With PBEsol, we obtain for orthorhombic hafnium germanate (HfGeO4) (No. 65) a calculated E_g^dir of 1.584 eV.

With HSE06, we obtain for monoclinic AsGaIn7P7 (No. 6) a calculated largest energy gap near the Fermi level of 1.278 eV and a calculated energy gap between occupied and unoccupied states of 1.278 eV.

Calculations on Ti3VCo4 (P4/mmm) with PBEsol+DMFT yield a largest local d moment surviving at long times in the paramagnet of 0.590 Bohr magnetons, a largest instantaneous d-shell magnetic moment of 1.989 Bohr magnetons and an effective mass enhancement of 1.764.

With HSE06, we obtain for a neutral rhodium vacancy (site 2 of 4) in orthorhombic B3Cu2Rh4 (No. 38) (36 atoms per supercell, pure elements as reference) (remark: doubtful: it includes the strain energy of another functional's geometry) a defect formation enthalpy ΔH_f of 2.95 eV.

Calculations on the (0 1 0) monoclinic Mo2N3 surface (No. 8) (film thickness 17.1 Å) with HSE06 yield a work function φ of 4.12 eV.

With OFR2, we obtain for a neutral niobium vacancy in tetragonal Nb4Pd5 (No. 139) (supercell of 27 atoms) a density of states within about 0.4 eV of the Fermi energy of 0.856 states/eV per atom.

With PBEsol, we obtain for a neutral tin antisite on the copper site in trigonal CuPdSn2 (No. 164) (36 atoms per supercell, pure elements as reference) a defect formation enthalpy ΔH_f of 1.04 eV.

Calculations on monoclinic HfS5Se3Sn3 (No. 6) with HSE06+D3 yield a length of lattice vector a of 8.895 angstrom, a b-axis length of 3.697 angstrom, a unit cell dimension c of 8.999 angstrom, a volumetric mass density of 5.232 g/cc, a mean nearest-neighbour (NN) spacing of 2.567 angstrom and a lattice angle β of the conventional cell of 91.86 °.

With PBEsol, we obtain for a neutral magnesium vacancy (site 2 of 3) in monoclinic CdMg3Se6Zn2 (No. 8) (36 atoms per supercell, pure elements as reference) a defect formation enthalpy ΔH_f of 4.80 eV.

Calculations on a neutral sulfur antisite on the nickel site (site 2 of 2) in orthorhombic Ni3Rb2S4 (No. 69) (36 atoms per supercell, pure elements as reference) with HSE06 yield a defect formation enthalpy ΔH_f of 3.03 eV.

Calculations on tetragonal As3Ba2La4N2 (No. 139) with PBEsol yield a bulk modulus B of 58 GPa.

Calculations on phosphorus on the selenium site (3-fold site) in trigonal BiSb5Se2Te7 (No. 156) (1 of 6 replaced) with HSE06+D3(BJ) (remark: doubtful: it includes the strain energy of another functional's geometry) yield an energy of substitution of 1.12 eV.

Calculations on a neutral bismuth vacancy in rhombohedral Bi2Po2Se (No. 166) (supercell of 35 atoms) with HSE06+D3(BJ) (remark: doubtful) yield a total spin moment m_s of the cell of 3 Bohr magnetons.

Calculations on tetragonal BiO2Sm2 (No. 139) with HSEsol yield a calculated bandgap of 0.00 eV.

Experiment gives AuIn2 (Fm-3m) a volume of 22.91 Å³/atom (diffraction). With r²SCAN, we obtain for tetragonal AuIn2 (No. 140) a cell volume per atom of 22.2 Å³ per atom.

Calculations on a neutral tellurium self-interstitial in tetragonal AsLa4Te7 (No. 115) (supercell of 24 atoms) with r²SCAN-L (remark: doubtful) yield a density of states within about 0.4 eV of the Fermi energy of 0.307 states/eV per atom.